{"formula": "tetragonal In₂N₄ScY", "sg": "P4̄2m", "xc": "PBEsol", "remark": "doubtful", "mean clamped-ion dielectric constant": 7.063, "long-wavelength index of refraction (isotropic average)": 2.658}
{"formula": "rhombohedral La₂NiO₆Zn", "sg": "R3̄", "xc": "HSE06", "mass per unit volume [g/cc]": 7.210, "mean nearest-neighbour (NN) spacing [angstrom]": 1.993, "lattice parameter a [angstrom]": 5.504, "lattice constant c [angstrom]": 13.11, "Ni-site bond length averaged over the 6 nearest neighbours [angstrom]": 1.863}
{"formula": "rhombohedral GeTe", "sg": "R3̄m", "lab value": "GeTe (Fm-3m): volume 26.81 Å³/atom (diffraction)", "xc": "r2SCAN+rVV10", "mean atomic volume [Å3/atom]": 28.4}
{"formula": "SrTiF5", "sg": "C2/c", "case": "at 4.5 GPa", "xc": "PBEsol", "magnetic moment [μB/atom]": 0.14}
{"formula": "tetragonal Ag₂GeMgSe₄", "sg": "I4̄2m", "xc": "HSE06", "calculated lowest direct bandgap [eV]": 1.190}
{"formula": "orthorhombic AuCu₃", "sg": "Pmmm", "xc": "r2SCAN", "lattice parameter a [angstrom]": 2.700, "lattice parameter b [angstrom]": 3.565, "lattice constant c [angstrom]": 5.430, "mass per unit volume [g/cc]": 12.31, "mean nearest-neighbour (NN) spacing [angstrom]": 2.542}
{"formula": "cubic InMgRhTi", "sg": "F4̄3m", "xc": "LDA", "elastic constant C44 [GPa]": 76.68, "Hill-averaged Poisson ratio": 0.367, "v_L (polycrystal) [km s⁻¹]": 5.094, "aggregate shear-wave velocity V_S [km s⁻¹]": 2.336, "Debye temperature derived from elastic moduli [K]": 312.4}
{"formula": "tetragonal CrRu₂", "sg": "I4/mmm", "xc": "HSE06", "mean atomic volume [Å3/atom]": 12.7}
{"formula": "trigonal S₃Y₂", "sg": "P3̄m1", "lab value": "S3Y2 (monoclinic, P21/m): band gap 2.58 eV", "xc": "HSE06", "calculated energy gap [eV]": 2.58}
{"formula": "rhombohedral AsBi₃Se₃Te₃", "sg": "R3m", "xc": "PET-MAD-S 1.6+D3(BJ) (machine-learned potential)", "enthalpy of formation [eV atom⁻¹]": -0.29}
{"formula": "cubic AsBr₆Cs₂Na", "sg": "Fm3̄m", "xc": "GLLB-SC", "calculated lowest direct bandgap [eV]": 4.361}
{"formula": "tetragonal Al₂TaZn", "sg": "P4/mmm", "xc": "PET-OMAD-S (machine-learned potential)", "compression modulus [GPa]": 121}
{"formula": "hexagonal FrO₂Sc", "sg": "P6₃/mmc", "xc": "r2SCAN+D3(BJ)-ATM", "enthalpy of formation [eV atom⁻¹]": -2.72}
{"formula": "CdRh2Zn", "sg": "Fm-3m", "xc": "HISS", "Hill-averaged Poisson ratio": 0.330, "v_L (polycrystal) [km s⁻¹]": 4.899, "aggregate shear-wave velocity V_S [km s⁻¹]": 2.468, "Debye temperature derived from elastic moduli [K]": 335.7}
{"formula": "tetragonal AsB₅N₄", "sg": "I4̄m2", "xc": "SevenNet-l3i5 (machine-learned potential)", "remark": "doubtful: it relaxed to a cell whose proportions differ from the given one's by over 8%", "frequency of the lowest Γ-point optical mode (negative values denote imaginary frequencies) [cm^-1]": 137.0}
{"formula": "fluorite-type SrCl2", "sg": "Fm-3m", "lab value": "refractive index 1.65 (at 589 nm)", "xc": "HSE06+BSE", "refractive index n at 589 nm with electron-hole interaction": 1.889}
{"formula": "V3Mo3Ni2", "sg": "R32", "xc": "PET-OMat-S (machine-learned potential)", "remark": "without LO-TO splitting", "ω_max(Γ) [cm^-1]": 304}
{"formula": "MgAs2", "sg": "I4122", "xc": "HSE06", "lattice parameter a [angstrom]": 7.938, "lattice constant c [angstrom]": 4.602, "mass per unit volume [g/cc]": 3.989, "mean nearest-neighbour (NN) spacing [angstrom]": 2.523, "mean nearest-neighbour (NN) distance of arsenic for a coordination number of 4 [angstrom]": 2.559}
{"formula": "trigonal Ag₃AuInSn", "sg": "P3m1", "case": "in the Pd₃AuInSn lattice", "xc": "PBEsol", "DOS within ~0.2 eV of E_F [states/eV per atom]": 0.306, "orientationally averaged unscreened plasma frequency [eV]": 7.011, "ħω_p,ab [eV]": 7.200, "intraband plasma energy for polarisation parallel to the c axis [eV]": 6.617, "orientation-averaged ρλ product [10⁻¹⁶ Ω m²]": 11.08, "ρ_0λ within the basal plane [10⁻¹⁶ Ω m²]": 10.62}
{"formula": "trigonal Cd₃MgS₃Se", "sg": "P3m1", "case": "-1.2% isotropic strain within the (0001) plane", "xc": "r2SCAN", "frequency of the lowest Γ-point optical mode (negative values denote imaginary frequencies) [cm^-1]": 31.37, "mean clamped-ion dielectric constant": 5.146, "long-wavelength index of refraction (isotropic average)": 2.268}
{"formula": "cubic CuGaY₂", "sg": "Fm3̄m", "xc": "LAK", "remark": "doubtful: it includes the strain energy of another functional's geometry", "enthalpy of formation [eV atom⁻¹]": -0.46}
{"formula": "RhGeO4", "sg": "Cmmm", "case": "-1% uniaxial strain along [010]", "xc": "LDA", "remark": "without LO-TO splitting", "ω_max(Γ) [cm^-1]": 842}
{"formula": "tetragonal O₄PTl", "sg": "I4̄", "xc": "SevenNet-0 (machine-learned potential)", "remark": "doubtful: it relaxed to a cell whose proportions differ from the given one's by over 8%", "elastic constant C44 [GPa]": 9.53, "Hill-averaged Poisson ratio": 0.289, "v_L (polycrystal) [km s⁻¹]": 2.450, "aggregate shear-wave velocity V_S [km s⁻¹]": 1.335, "Debye temperature derived from elastic moduli [K]": 166.3}
{"formula": "Cu3Au-type CrPt₃", "lab value": "saturation moment per atom 0.545 μB (Cu3Au type, 0 K, ordered state)", "xc": "AM05", "magnetic moment [μB/atom]": 0.66}
{"formula": "hexagonal AgIn₃IrTi₃", "sg": "P6̄", "xc": "HSE06", "enthalpy of formation [eV atom⁻¹]": -0.36}
{"formula": "triclinic BrCdCl₅IrRb", "sg": "P1", "xc": "HSE06", "enthalpy of formation [eV atom⁻¹]": -1.19}
{"formula": "AgBiCl₆Cs₂ double perovskite", "sg": "Fm3̄m", "lab value": "band gap 2.77 eV (double perovskite)", "xc": "PBEsol", "calculated energy gap [eV]": 1.60}
{"formula": "MnGaSn", "sg": "I4mm", "case": "+1% biaxial strain in the (001) plane", "xc": "r2SCAN", "DOS within ~0.4 eV of E_F [states/eV per atom]": 0.524, "highest Γ-point phonon frequency of the simulation cell [cm^-1]": 174.9, "largest local magnetic moment (spin contribution) [μ_B]": 3.955}
{"formula": "orthorhombic AsBePPb", "sg": "I2₁2₁2₁", "xc": "PET-OMAD-S (machine-learned potential)", "compression modulus [GPa]": 63}
{"formula": "orthorhombic AsMgPSi", "sg": "I2₁2₁2₁", "xc": "PBEsol", "m_e* [m_0]": 0.34}
{"formula": "orthorhombic CaIrRh", "sg": "Imma", "xc": "PBEsol", "frequency of the lowest Γ-point optical mode (negative values denote imaginary frequencies) [cm^-1]": 76.36}
{"formula": "zinc-blende SiGe", "sg": "F-43m", "case": "+1.2% biaxial strain in the (110) plane", "xc": "PET-MAD-S 1.6 (machine-learned potential)", "mean atomic volume [Å3/atom]": 21.8}